r²SCAN+rVV10 predicts that W2Re2TeSSe6 (Pm, No. 6) (remark: doubtful: the cell and its end members may not have kept one structure) has a formation energy referenced to the Pmn21 phases of WReSSe$_3$ and WReTeSe$_3$ of 3.091 meV atom⁻¹.
rigid-ion Morse (force field) gives Mg$_2$GeO$_4$ (Imma, orthorhombic) (+2% [001] uniaxial strain, lateral dimensions fixed) (remark: without LO-TO splitting) a highest optical phonon frequency at Γ of 872 cm-1. In the lab, unstrained Mg2GeO4 (Fd-3m) shows a highest zone-centre phonon of 777 cm⁻¹ (powder, Raman).
DFT (PBEsol) predicts that K$_2$LuInO$_4$ (P2/m, monoclinic) has a formation enthalpy of -2.21 eV per atom.
PBEsol+DMFT predicts that Fe$_5$S$_4$ (I4/m, tetragonal) has a highest long-lived on-site d-electron moment in the paramagnetic (PM) phase of 2.436 μ_B and a largest instantaneous d-shell magnetic moment of 2.739 μ_B.
r2SCAN meta-GGA predicts that WMo (P2$_1$/m, monoclinic) has a unit-cell parameter a of 2.738 Å, a unit cell dimension b of 4.469 Å, a c of 5.241 Å, a calculated density of 14.72 g/cm³, an average nearest-neighbor distance ⟨d$_{NN}$⟩ of 2.732 Å and an avg. distance from Mo to its 8 NNs of 2.736 Å.
HSEsol predicts that TiCuIn (P6$_3$mc, hexagonal) (fixed HfCuIn cell) has a calculated E$_g$ of 0.00 eV.
PET-OMAD-S (machine-learned potential) gives V3Mo (Fm-3m) a G$_{Hill}$ of 25.07 GPa, a modulus of elasticity (Hill average) of 71.97 GPa, a highest Gamma-point phonon wavenumber of the calculated cell of 300.6 cm-1, an enthalpy of mixing ΔH$_{mix}$ with respect to pure Im$\bar{3}$m molybdenum and Im$\bar{3}$m vanadium of -79.42 meV atom⁻¹, a ν$_{VRH}$ of 0.436 and a polycrystalline longitudinal elastic wave velocity v$_l$ of 5.354 km/s.
DFT-LDA predicts that Mg$_2$SiSe$_4$ (Fd$\bar{3}$m, cubic) (under an applied pressure of 1.5 GPa) has a lowest optical-branch frequency at the BZ center (negative for an imaginary mode) of 57.12 cm-1.